formula	symmetry	case	theory	remark	result	experiment
In2S3	R-3m	sheet, 3 layers	r²SCAN+D4	-	electron affinity 5.86 eV	-
CsCl-type YCu	-	(110)-oriented surface, film thickness 14.5 Å	PBE	-	work function 3.24 eV	-
ScGaInN3	Pm	-	PBEsol	doubtful	electron effective mass 0.30 m_e	-
vacancy-ordered double perovskite cesium tin(IV) chloride	-	-	GW (G0W0@PBE)	-	computed band gap 5.15 eV	optical gap 4.39 eV (powder, UV-vis absorption edge)
tantalum diselenide	#12	sheet, 1L	PBE+D3(BJ)	-	cleavage energy 0.63 J/m2	-
Ge2Sn	P-3m1	neutral Ge vacancy (next to 3 Ge and 1 Sn), 24-atom cell, Sn-rich	PET-MAD-S 1.6 (machine-learned potential)	-	formation energy 0.48 eV	-
LiAg3	#194	zinc at the lithium position, doped with 25% zinc and biaxially strained by +3% in the (0001) plane	PBE	doubtful	density of states within about 0.4 eV of the Fermi level 0.259 states/eV per atom	-
WMoSe2Te2	#156	-	vdW-DF-cx	-	computed widest gap near the Fermi level 0.524 eV; computed gap between filled and empty levels 0.524 eV	-
Al8GeP7	#115	long dopant–dopant distance	PET-MAD-S 1.6 (machine-learned potential)	-	interaction energy of the pair (negative for attraction) 0.042 eV	-
Y2C2IBr	#8	sheet, 1L	LDA	doubtful: it includes the strain energy of another functional's geometry	formation energy -1.19 eV/atom	-
Ni2TlS2	#139	(101)-oriented surface, film thickness 3.6 Å	SevenNet-l3i5 (machine-learned potential)	-	surface energy 0.26 J/m2	-
TaMoSe4	-	niobium at the tantalum position in a sheet, 25% Nb doping	PBE	doubtful	density of states within about 0.4 eV of the Fermi level 0.515 states/eV per atom	-